Calculated properties

HSE06 hybrid DFT predicts that CaMnSe2 (R-3m) has a theoretical minimum direct band gap of 2.92 eV.
HSE06 hybrid DFT predicts that cubic SrTiO3 (Pm-3m) has a theoretical minimum direct band gap of 3.73 eV, a theoretical E<sub>g</sub>^SOC of 3.34 eV, a theoretical density of 5.16 g/cm3 and an energy above the convex hull of competing phases of -35 meV/atom. In experiments on it, the smallest direct gap is 3.75 eV (cubic perovskite, Γ-Γ), the band gap is 3.2 eV (298 K) and the density is 5.11 g/cm³ (theoretical full density).
HSE06 hybrid DFT gives ordered Mg<sub>0.5</sub>Zn<sub>0.5</sub>SiAs<sub>2</sub> (I-4) a theoretical minimum direct band gap of 1.81 eV, a theoretical density of 4.10 g/cm3 and an energy above the convex hull of competing phases of 12 meV/atom.
r2SCAN meta-GGA predicts that double perovskite barium indium niobate has a theoretical minimum direct band gap of 4.09 eV.
r2SCANh gives β-lutetium borate a theoretical minimum direct band gap of 7.13 eV, a theoretical E<sub>g</sub>^SOC of 6.69 eV, a theoretical density of 6.91 g/cm3 and an energy above the convex hull of competing phases of 17 meV/atom. In the lab, LuBO3 (phase not stated) shows a density of 6.9 g/cm³.
r2SCAN meta-GGA gives LaVN<sub>3</sub> (C2/m) a theoretical minimum direct band gap of 0.43 eV.
HSE06 hybrid DFT predicts that Bi<sub>4</sub>O<sub>7</sub> (P-1) has a theoretical minimum direct band gap of 2.54 eV, a theoretical density of 9.12 g/cm3 and an energy above the convex hull of competing phases of 4 meV/atom. When it is measured, the band gap is 1.82 eV (powder, UV-vis diffuse reflectance).
HSE06 hybrid DFT gives cubic sodium tetraselenophosphate (I-43m) a theoretical minimum direct band gap of 2.01 eV.